Calculated properties

In the lab, CaF2 (Pnma) shows a = 6.018, b = 3.614, c = 7.023 Å (single crystal, single-crystal X-ray diffraction, on the paper's own axes). In the lab, CaF2 (CaF2 type, Fm-3m) shows a density of 3.18 g/cm³. When calcium fluoride in Pnma is calculated with r²SCAN, the a is 5.937 Å, the b is 3.564 Å, the c lattice constant is 6.996 Å, the theoretical density is 3.503 g/cm3, the mean nearest-neighbor separation is 2.317 Å and the minimum Ca–neighbor distance d_min is 2.291 Å.